Zr2Ti2SnSb (I4mm); r²SCAN+SOC; volume: 20.7 A^3/atom
Ag2Pb2S3 (C2/m); PET-OMAD-S (machine-learned potential); bulk modulus B: 35 GPa
orthorhombic C2Ta2Ti (Immm); HSE06 hybrid DFT; lowest optical-branch frequency at the BZ center (negative for an imaginary mode): 154.7 cm⁻¹
trigonal Ge3S5Se (P3m1); r²SCAN+D3(BJ); volume: 20.2 A^3/atom
tetragonal PbSe2 (P4_2/mnm); vdW-DF3-opt2; lowest optical-branch frequency at the BZ center (negative for an imaginary mode): -69.43 cm⁻¹
rhombohedral In6O12W (R-3), +3% biaxial strain in the (0001) plane, other dimensions held; B3LYP; calculated Eg^dir: 3.642 eV
trigonal ClPTe (P3m1); PET-MAD-S 1.6+D3(BJ) (machine-learned potential); volume: 24.6 A^3/atom
rhombohedral La2O6TiZn (R-3); DFT-LDA; calculated energy gap: 2.96 eV [expt.: La2O6TiZn (P21/c): band gap = 3.9 eV (powder, diffuse reflectance)]
Ba2Li3Ge (R-3m); HSE06 hybrid DFT (remark: doubtful: it relaxed to a cell whose proportions differ from the given one's by over 8%); lowest optical-branch frequency at the BZ center (negative for an imaginary mode): -80.45 cm⁻¹
cinnabar HgTe, +1% biaxial strain in the (11-20) plane; GGA-PBEsol; volume: 30.2 A^3/atom [expt.: unstrained HgTe (F-43m): volume = 33.50 Å³/atom (diffraction)]
Ba2Sc2O5 (P4/mmm); TM; volume: 15.7 A^3/atom
trigonal Be3HgS3Se (P3m1); SevenNet-0+D3(BJ) (machine-learned potential) (remark: without LO-TO splitting); highest-frequency Γ mode without LO–TO splitting: 647 cm⁻¹